DFT results

Crystal  Symmetry  Case  Method  Result  experiment
C54 NbSi₂  -  wavelength: 1550, thickness: 10  PBEsol  lowest plasma energy Ep over electric-field directions 3.55 eV; optical reflectivity at a wavelength of 1550 nm 44 %; plasmonic quality factor −ε1/ε2 at 1550 nm 0.00; CIE L* 78; color coordinate a* -1; b* 2  -
rhombohedral F₆MgPd  R3̄  temperature: 300  Boltzmann equation in PET-MAD, on a structure that the potential relaxed and DFT didn't  relative coherence contribution to the lattice thermal conductivity at room temperature (BTE, machine-learned potential) 3 %; 4-phonon scattering normalised by total scattering for heat-transporting modes at room temperature (phonon Boltzmann equation, MLFF) 8 %; phonon MFP at 50% of cumulative κL at room temperature from the Boltzmann transport equation with an MLIP 36.8 nm  -
orthorhombic B₆CLi  Amm2  -  G₀W₀@r²SCAN  minimum over k of Ec(k) − Ev(k) in r2SCAN-based G0W0 2.67 eV; smallest vertical gap minus band gap by single-shot GW on r2SCAN orbitals 0.25 eV  -
orthorhombic GaH₄K  Pnma  -  r2SCAN  volume 14.8 Å3/atom  volume = 15.26 Å³/atom (diffraction)
monoclinic Po₄Sc₂Sr  P2/c  -  r²SCAN+rVV10  effective hole mass mh* along the direction of largest mass 1.16 m₀; vertical energy spacing from the valence band edge to the next band below 0.03 eV; minimum energy separation to the next conduction band for states near the CBM 0.00 eV; minimum splitting between the top two valence bands near the VBM 0.01 eV  -
KSbF6  Ia-3  -  r²SCAN+rVV10  density 3.63 g/cm^3; energy relative to competing phases 11 meV/atom; cohesive energy 3.94 eV per atom  density = 3.457 g/cm³ (cubic)
orthorhombic AgSe₂Tb  P2₁2₁2₁  temperature: 300  Boltzmann equation in r²SCAN  average lattice thermal conductivity at room temperature (r2SCAN) 0.80 W/mK; minimum principal component of κph(300 K) from the BTE at the r²SCAN level 0.75 W/mK; κL anisotropy (max/min) at room temperature from the r²SCAN phonon BTE 1.15; average phonon linewidth-to-frequency ratio at room temperature from the Boltzmann transport equation with r2SCAN 5.6 %; ratio of coherence conductivity κc to total lattice thermal conductivity κL at room temperature (BTE with the r2SCAN functional) 26 %  -
LuO₃Rh perovskite  -  -  r2SCAN  magnetic moment per atom 0.00 Bohr magnetons per atom  -